First-principles data

When akimotoite (MgSiO3) (space group R-3) is calculated with r²SCAN+D3, the unit cell dimension a is 4.717 Å and the lattice parameter c is 13.500 Å. In experiments on it, a = 4.72, c = 13.52 Å (ilmenite).
We ran PBE on SrMgSnSe4 (space group Fdd2, No. 43) and found that its unit cell dimension a is 22.099 Å, its unit cell dimension b is 22.329 Å and its lattice parameter c is 13.545 Å. Measurements on it find a = 21.76, b = 21.858, c = 13.406 Å (293 K, diffraction, on the paper's own axes).
When Li2In2GeSe6 (space group Cc, No. 9) is calculated with HSEsol, the unit cell dimension a is 12.690 Å, the unit cell dimension b is 7.449 Å, the lattice parameter c is 12.626 Å and the angle between the a and c axes is 109.91 °. Experimentally, it has a = 12.723, b = 7.453, c = 12.67 Å (single crystal, 296 K, single-crystal diffraction, on the paper's own axes).
When cubic CsPbCl3 (space group Pm-3m, No. 221) is calculated with AM05, the unit cell dimension a is 5.679 Å. When it is measured, a = 5.605 Å (perovskite, high-temperature form, above 47 C).